Calculated properties

wurtzite AlSb (P63mc) (-0.75% biaxial strain in the (10-10) plane) was studied in DFT (LDA), where its minimum optical phonon frequency ω_min at the Γ point (imaginary modes negative) equals 46.23 cm^-1.
Within DFT (LDA), tetragonal Fe₂CoMn intermetallic (No. 123) is found to have a minimum optical phonon frequency ω_min at the Γ point (imaginary modes negative) of 97.95 cm^-1.
Within DFT-PBEsol, tetragonal TiO₂ (titanium(IV) oxide) (No. 137) (on the lattice of HfO2) is found to have a minimum optical phonon frequency ω_min at the Γ point (imaginary modes negative) of -123.8 cm^-1, a ⟨ε_∞⟩ of 8.714, a zero-frequency electronic refractive index (directional average) of 2.952 and a birefringence (n_e − n_o) of -0.582. In experiments on unstrained TiO2 (P42/mnm), the electronic permittivity is 6.34 (average over crystal directions). In experiments on unstrained TiO2 (phase not stated), the refractive index is 2.7 (at 632 nm, 298 K). In experiments on unstrained TiO2 (rutile, P42/mnm), the size of the birefringence is 0.285.
Within PET-OMat-S (machine-learned potential), orthorhombic NbSiCSn (No. 25) is found to have a minimum optical phonon frequency ω_min at the Γ point (imaginary modes negative) of 69.78 cm^-1.
Within MACE-MPA-0 (machine-learned potential), orthorhombic Hf₂SnGeO₈ (No. 71) (at 10 GPa) is found to have a minimum optical phonon frequency ω_min at the Γ point (imaginary modes negative) of 35.65 cm^-1.
tetragonal NiSe (nickel monoselenide) (No. 131) (-3% uniaxial strain along [001]) was studied in DFT-r2SCAN, where its minimum optical phonon frequency ω_min at the Γ point (imaginary modes negative) equals 128.8 cm^-1.
Within DFT-PBEsol, defect chalcopyrite ZnGa2Te4 (I-4) is found to have a minimum optical phonon frequency ω_min at the Γ point (imaginary modes negative) of 57.50 cm^-1.
Within RPBE, tetragonal C₃Si (No. 115) (+2% biaxial strain in the (001) plane) is found to have a minimum optical phonon frequency ω_min at the Γ point (imaginary modes negative) of 470.2 cm^-1 and a ⟨ε_∞⟩ of 7.205.